- Cu2 Hf1 Sc3 in P4mm: r²SCAN K_0 84 GPa
- Cs2Zn2STe2 in C2/m, (110) surface, 12.4 Å film: PBEsol IP 3.81 eV
- Al5 Ni1 Rh6 in Cmmm: r²SCAN net magnetic moment μ 0.14 μB per atom
- Ge1 Mn3 in P63/mmc, Be atom occupying a Ge lattice site, Be doping level: 8.33%: r²SCAN (remark: doubtful: the cell isn't fully relaxed) density of electronic states g(E) within roughly 0.4 eV on either side of the Fermi level 0.668 states/eV per atom, spin polarisation near the Fermi level -23.35 %, total spin magnetic moment of the cell 117.4 μB, largest local spin magnetic moment μ_spin 3.534 μB
- Cu1 In2 La1 in Cmcm, (100)-oriented surface, d_slab = 9.0 Å: HSE06 (remark: doubtful: it includes the strain energy of another functional's geometry) E_surf 1.03 J m-2
- Y2AuZn in Fm-3m: SG4 density of electronic states g(E) within roughly 0.4 eV on either side of the Fermi level 0.763 states/eV per atom
- O16 Sn1 Ti3 Zr4 in Pmm2: MACE-MPA-0 (machine-learned potential) mean atomic volume 12.3 Å^3/atom
- Nb1 Ni1 Ta1 in Fmmm, neutral Ta vacancy defect, vs. pure elements, 36 atoms/cell: r²SCAN formation enthalpy 3.48 eV
- Bi1 In1 O1 Sc4 in P21/m, neutral O vacancy defect, vs. pure elements, 28 atoms/cell: MACE-MPA-0 (machine-learned potential) formation enthalpy 6.21 eV
- F1 Lu1 O3 Se1 in P21/m, (010)-oriented surface, d_slab = 3.4 Å: r2SCAN+D4 (remark: doubtful: it includes the strain energy of another functional's geometry) E_surf 0.70 J m-2
- ordered LaNi2In0.5Ga1.5 in P-4m2, neutral antisite Ga on the Ni sublattice (site 2 of 3), simulation box of 30 atoms: MS1 density of electronic states g(E) within roughly 0.4 eV on either side of the Fermi level 0.701 states/eV per atom
- MoO3-II in P21/m, Pt substituting for Mo, 12.5% Pt: r2SCAN+rVV10 unit cell dimension a 3.835 Å, b lattice parameter 3.726 Å, c-axis lattice parameter 7.060 Å, average bond length at the dopant site (4 nearest neighbors) 1.908 Å, change in cell volume per atom -0.968 %
- Cr1 Rb1 Se2 in R-3m: r²SCAN mean atomic volume 24.8 Å^3/atom
- Sb2 Te5 in C2/m: rVV10 average interlayer distance d 7.005 Å
- Sr2Ru2As2N in C2/m, Ge substituting for As, 1 in 8: r²SCAN substitution energy E_sub 0.55 eV
- Cd2Zn2S3Se in R3m, (11-20) surface, 4.0 Å film: LDA IP 6.12 eV
- Sc5 Si1 Te5 in C2/m: MACE-MPA-0 (machine-learned potential) mean atomic volume 26.8 Å^3/atom
- ZnMoF6 in C2/m, sheet, 2 layers: HSE06 calculated E_gap 2.25 eV
- Co2 Sc3 Si4 in C2/m: MACE-MPA-0 (machine-learned potential) lowest Γ-point phonon frequency excluding acoustic modes (imaginary reported as negative) 121.6 cm-1
- ordered Sb2S1.5Se1.5 in Pmc21, isolated sheet, thickness 1 layer: HSE06@PBE (remark: doubtful) electron affinity (EA) 4.20 eV
- Ir1 Rh2 Zn1 in I4/mmm: r²SCAN unit cell dimension a 3.816 Å, c-axis lattice parameter 7.561 Å
- ordered CrW0.5Mo0.5N2 in P-6m2, (11-20)-oriented surface, d_slab = 5.6 Å: PBEsol (remark: doubtful) net magnetic moment μ 0.17 μB per atom
- Co1 Rh8 in I4/mmm, (001)-oriented surface, d_slab = 7.5 Å: PBEsol (remark: not the ground state) workfunction 5.19 eV
- Pt2Zn3Ge2 in P63/mmc, Al substituting for Zn (9-fold site), 1 in 18: r²SCAN substitution energy E_sub -0.57 eV
- Si13 Sn1 in Imm2: GFN1-xTB (tight binding) calculated electronic gap between occupied and empty levels 0.108 eV
- Br2 Cs1 in I4/mmm, (110)-oriented surface, d_slab = 10.3 Å: HSE06 average nearest-neighbour interatomic distance 2.994 Å, slab thickness d between the centres of the outermost atoms 7.142 Å, shortest interatomic contact 2.403 Å
- Co1 Cu1 In2 in P4/mmm, Zn atom occupying a Cu lattice site, 1 out of 8: r²SCAN substitution energy E_sub 0.37 eV
- Se10 Sn2 Ta1 Ti2 in P3m1, neutral antisite Se on the Sn sublattice (site 2 of 2), simulation box of 45 atoms: HSE06+D3(BJ) density of electronic states g(E) within roughly 0.4 eV on either side of the Fermi level 0.223 states/eV per atom
- PbAl2ZrO6 in P-3m1, (11-20) surface, 3.4 Å film: HSE06 calculated E_gap 3.75 eV
- wurtzite InAs in P63mc, Al substituting for In, 5.56% Al: CAM-B3LYP calculated width of the largest electronic gap close to E_F 3.110 eV, calculated electronic gap between occupied and empty levels 3.110 eV; vs experimental value: InAs (wurtzite, P63mc): band gap = 0.48 eV (nanostructure, 10 K, polarized photocurrent spectroscopy)
- Fe1 Pt5 in P4/mmm, (110)-oriented surface, d_slab = 7.7 Å: PBEsol average nearest-neighbour interatomic distance 2.648 Å, slab thickness d between the centres of the outermost atoms 5.778 Å, shortest interatomic contact 2.558 Å
- ZrTaSeTe3 in P3m1, neutral Te-on-Ta antisite, 24-atom cell: LDA density of electronic states g(E) within roughly 0.4 eV on either side of the Fermi level 0.468 states/eV per atom